Simulation summary

We ran LDA on ScAlO3 (P2_1/m) (remark: doubtful) and found that its m_h* (harmonic average over directions) is 2.302 m₀.

We ran r²SCAN+D3(BJ) on As2SO (P-1) and found that its cell volume per atom is 20.8 Å³ per atom.

When ordered InTe0.5S2.5 (P1) is calculated with PBEsol (remark: doubtful), the m_h* (harmonic average over directions) is 1.819 m₀.

When ScPt3Al2 (P4/mmm) is calculated with vdW-DF-C09, the E_f is -1.10 eV atom⁻¹.

When hexagonal diamond Si (biaxially strained by +3% in the (10-10) plane, cell otherwise fixed) is calculated with HSE06, the calculated band-gap energy is 0.82 eV. In experiments on unstrained Si (4-layer polytype, P63/mmc), the band gap is 1.2 eV (optical transmission).

We ran PBEsol on IrAuSn4 (P4/mmm) and found that its cell volume per atom is 22.9 Å³ per atom.

When V2SiMoC4 (P3m1) is calculated with mBEEF, the E_f is 0.18 eV atom⁻¹.

When Cu3Au-type VIr3 is calculated with HSE06, the D(E) averaged from about 0.2 eV below to about 0.2 eV above E_F is 0.345 states/eV per atom and the mean carrier speed at the Fermi energy is 6.519 10⁵ m/s.

When La4Cd3Ga (R-3m) (using the La4Zn3Ga cell parameters) is calculated with PET-OMAD-S (machine-learned potential), the lowest optical phonon frequency at Γ (imaginary shown as negative) is 39.68 1/cm.

When Sr4HfPbO8 (P2/m) is calculated with mBJ, the average electron effective mass is 0.89 m₀.

We ran SevenNet-0 (machine-learned potential) on B20 PtAl (P213) (+0.75% shear strain between [110] and [001]) and found that its lowest optical phonon frequency at Γ (imaginary shown as negative) is 65.51 1/cm.

We ran PET-OMat-S (machine-learned potential) on TiVInC (P6_3mc) and found that its cell volume per atom is 14.3 Å³ per atom.

We ran PET-OMat-S (machine-learned potential) on Zr3Pt3GeSi2 (Imm2) and found that its cell volume per atom is 19.4 Å³ per atom.

We ran r2SCAN on NaAl2S3I (Cm) (biaxially strained by -2.25% in the (001) plane, cell otherwise fixed) and found that its strain energy is 7.061 meV atom⁻¹ and its average of the two in-plane principal stresses (tension taken as positive) is -1.986 GPa.

When PbZn3SSe3 (Cm) is calculated with PBEsol, the average electron effective mass is 0.26 m₀.

We ran Stillinger-Weber (force field) on Cd5ZnSeS3Te2 (Cm) (biaxial ε_∥ = -1%, (010) plane) and found that its lowest optical phonon frequency at Γ (imaginary shown as negative) is 69.01 1/cm.

When SrRu2Si2 (I4/mmm) is calculated with r2SCAN, the unit-cell parameter a is 4.244 Å, the unit cell dimension c is 10.18 Å, the theoretical density is 6.264 g/cc, the mean nearest-neighbour (NN) spacing is 2.551 Å and the mean separation ⟨d⟩ between silicon and its 4 closest neighbors is 2.361 Å.

When ordered GaP0.8Sb0.2 (Imm2) is calculated with LDA, the E_f is -0.34 eV atom⁻¹.

We ran LDA on MgCu5 (Cmmm) (remark: doubtful: it includes the strain energy of another functional's geometry) and found that its E_f is 0.00 eV atom⁻¹.

When zinc blende InN (under 7.5 GPa) is calculated with AM05, the cell volume per atom is 14.8 Å³ per atom. Measurements on InN (P63mc) at ambient pressure find a volume of 15.39 Å³/atom (diffraction).

We ran PBEsol on SrCaNCl (P-6m2) and found that its cell volume per atom is 20.4 Å³ per atom.

We ran PBEsol on ordered Ge0.1Sn0.9 (R3m) (remark: without LO-TO splitting) and found that its ω_max(Γ) is 210 1/cm.

When Lu10CuAu (I4/mmm) is calculated with PBEsol, the lowest optical phonon frequency at Γ (imaginary shown as negative) is 44.65 1/cm.

We ran r2SCAN on Nb2IrCu (P4/mmm) and found that its D(E) averaged from about 0.2 eV below to about 0.2 eV above E_F is 0.933 states/eV per atom, its direction-averaged ω_p is 6.281 eV, its ω_p (basal plane) is 6.730 eV, its intraband plasma frequency ω_p (E ∥ c) is 5.272 eV, its orientation-averaged ρλ product is 6.717 10⁻¹⁶ Ω m² and its ρ_0λ within the basal plane is 5.750 10⁻¹⁶ Ω m².